compound & symmetry & system & observed & theory & result \\
\hline
Zr6FeTe2 & P-62m & -1.5% uniaxial strain along [1-100] & unstrained Zr6FeTe2 (P-62m): a = 7.752, c = 3.626 Å (single crystal, single-crystal diffraction) & PBEsol & lattice constant a 7.660 Å; lattice constant c 3.573 Å; density 7.773 g/cm³; mean distance to the nearest neighbour 2.773 Å; shortest distance from Te to its first shell of neighbours 2.932 Å; longest distance from Te to its first shell of neighbours 3.015 Å \\
Au1 F2 H2 Sc1 & R3m & - & - & PBE+D3(BJ) & lattice constant a 3.303 Å; lattice constant c 25.78 Å; density 5.765 g/cm³; mean distance to the nearest neighbour 1.929 Å; shortest distance from F to its first shell of neighbours 1.830 Å; longest distance from F to its first shell of neighbours 2.342 Å \\
α-WSnO$_4$ & - & -1% biaxial strain in the (100) plane & WSnO4 (Pnna): a = 5.627, b = 11.649, c = 4.997 Å (diffraction, on the paper's own axes) & PBEsol & lattice constant a 5.613 Å; lattice constant b 11.63 Å; lattice constant c 4.931 Å; density 7.565 g/cm³; mean distance to the nearest neighbour 1.908 Å; shortest distance from Sn to its first shell of neighbours 2.182 Å \\
ordered Ga$_{0.5}$Al$_{0.5}$Sb$_{0.25}$As$_{0.75}$ & Amm2, orthorhombic & +1.5% uniaxial strain along [010] & - & PBEsol & lattice constant a 4.090 Å; lattice constant b 8.314 Å; lattice constant c 11.49 Å; density 4.591 g/cm³; mean distance to the nearest neighbour 2.487 Å; shortest distance from Sb to its first shell of neighbours 2.587 Å \\
Ru$_3$WO$_8$ & R$\bar{3}$, rhombohedral & +1.6% biaxial strain in the (0001) plane & - & PBEsol & lattice constant a 6.943 Å; lattice constant c 8.390 Å; density 8.749 g/cm³; mean distance to the nearest neighbour 1.987 Å; shortest distance from W to its first shell of neighbours 1.978 Å; longest distance from W to its first shell of neighbours 1.978 Å \\
ordered In$_{0.375}$Ga$_{0.5}$Al$_{0.125}$Se & P3m1, trigonal & - & - & PBE+D3(BJ) & lattice constant a 3.858 Å; lattice constant c 32.51 Å; density 5.080 g/cm³; mean distance to the nearest neighbour 2.538 Å; shortest distance from Al to its first shell of neighbours 2.484 Å; longest distance from Al to its first shell of neighbours 2.486 Å \\
Sr$_2$ZnBi$_2$ & Ibam, orthorhombic & +2.4% uniaxial strain along [001] & - & r2SCAN & lattice constant a 7.000 Å; lattice constant b 13.80 Å; lattice constant c 7.085 Å; density 6.389 g/cm³; mean distance to the nearest neighbour 3.017 Å; shortest distance from Bi to its first shell of neighbours 2.839 Å \\
ordered Sr$_{0.5}$Ca$_{0.5}$Hf$_{0.5}$Ti$_{0.5}$O$_3$ & F$\bar{4}$3m, cubic & - & - & PBE & lattice constant a 8.051 Å; density 5.728 g/cm³; mean distance to the nearest neighbour 2.148 Å \\